{"compound": "ilmenite-type LiNbO3", "space_group": "R-3", "method": "CHGNet 0.3.0 (machine-learned potential)", "average volume per atom [Å3/atom]": 11.7, "observed": "volume 11.26 Å³/atom (diffraction)"}